DFT results

r2SCAN run on orthorhombic YLu2TaO7 (#63), +0.75% biaxial strain in the (001) plane finished: volume = 13.0 Å³/atom
SevenNet-l3i5 (machine-learned potential) run on awaruite (Ni3Fe) finished: shear modulus (Hill average) = 85.63 GPa, Young's modulus (Hill average) = 224.3 GPa, elastic constant C11 = 266.0 GPa, elastic constant C12 = 161.7 GPa, elastic constant C44 = 119.4 GPa, Poisson's ratio (Hill average) = 0.310; vs measured: C11 250.8 GPa (rectangular parallelepiped resonance), C12 148 GPa (298 K), C44 124 GPa (298 K)
LDA run on hexagonal elemental nitrogen (#194) finished: volume = 17.6 Å³/atom
PET-OMat-S (machine-learned potential) run on rhombohedral Ta6Pt7 (#166) finished: shear modulus (Hill average) = 55.03 GPa, Young's modulus (Hill average) = 153.2 GPa, elastic constant C11 = 408.5 GPa, elastic constant C12 = 181.9 GPa, elastic constant C13 = 126.0 GPa, elastic constant C33 = 433.9 GPa